DFT results

## SrNi2Si2N (space group I4/mmm), neutral N vacancy defect, 30-atom simulation cell
r2SCAN results
electronic DOS in a window of about ±0.4 eV centered on the Fermi energy: 0.427 states/eV per atom

## MoPt3(100) surface (space group I4/mmm), 7.7-Å-thick slab
LDA results
electronic DOS in a window of about ±0.2 eV centered on the Fermi energy: 0.843 states/eV per atom

## Cs2KNiF6(110) surface (space group Fm-3m), 12.5-Å-thick slab
WC results
net spin moment: 0.16 μB/atom

## Fr5RbH2Cl4 (space group Cm), close pair
LAK results
remark: doubtful: it includes the strain energy of another functional's geometry
E_int of the pair (< 0 for attraction): -0.022 eV

## Pt3SeTe5(10-10) surface (space group P31m), 18.1-Å-thick slab
SG4 results
WF: 4.70 eV

## Ti2Sn (space group P63/mmc), Ta-for-Ti substitution (11-fold site), site fraction 1/24
MS2 results
electronic DOS in a window of about ±0.4 eV centered on the Fermi energy: 0.888 states/eV per atom

## Cd2ZnSeTe2(010) surface (space group Cmc21), 11.4-Å-thick slab
HSE06 results
ionization potential (IP): 5.89 eV

## Sc2Zr2O7 (space group C2/m)
HSE06 results
min. internuclear distance: 1.912 Å

## Zr2TiC2 (space group C2/m)
HSE12s results
calculated energy gap: 0.00 eV

## YbB6(110) surface (space group Pm-3m), 14.5-Å-thick slab
N12 results
remark: 4f levels left out
calculated energy gap: 0.00 eV
measured: bulk YbB6 (cubic hexaboride (CsCl-type arrangement), Pm-3m): band gap 0.32 eV (single crystal, 30 K, ARPES with K-dosing and non-parabolic dispersion fits)

## Sc2CoGa, (110) film, about 9 Å thick, with Cu for the outermost Ga
PBEsol results
mean NN distance: 2.532 Å
out-of-plane distance between the outermost atoms: 6.950 Å
distance from a substituted site to the nearest host atom in the film: 2.602 Å

## IrPt, (001)-oriented slab, approximately 8 Å thick, with Ni on the outermost Ir sites
LDA results
WF: 5.17 eV

## C40 TaGe2(0001) surface, 4.5-Å-thick slab
PET-OMat-S (machine-learned potential) results
surface energy per unit area: 1.46 J/m²

## SrCuSeF (space group P4/nmm), S-for-Se substitution, site fraction 1/8
HSE06 results
calculated largest eigenvalue gap in the neighborhood of the Fermi level: 2.466 eV
calculated highest occupied to lowest unoccupied eigenvalue gap: 2.466 eV
measured: SrCuSeF (P4/nmm): optical gap 2.8 eV (at an unstated temperature, by optical transmission, on a film)

## NbCr4Ga (space group F-43m), Sn substituting for Ga, 1 in 4
PBEsol results
electronic DOS in a window of about ±0.4 eV centered on the Fermi energy: 0.638 states/eV per atom

## Cd3SSe2 (space group P31m), As-for-Se substitution (site 2 of 2), site fraction 1/12
HSE06 results
calculated largest eigenvalue gap in the neighborhood of the Fermi level: 1.409 eV
calculated highest occupied to lowest unoccupied eigenvalue gap: 0.000 eV